Computed values

Al₃GaN₄ [P3m1], sulfur on the nitrogen site (site 1 of 4), 1-in-16 replacement | revPBE | calculated maximum gap around the Fermi energy: 2.644 eV | calculated occupied-unoccupied gap: 0.000 eV [experiment: Al0.75Ga0.25N (alloy, wurtzite, P63mc): band gap = 5.25 eV (film, 300 K, deep-UV photoluminescence)]
Ge₆Si₅Sn [P3m1] | B3LYP | calculated maximum gap around the Fermi energy: 0.488 eV | calculated occupied-unoccupied gap: 0.488 eV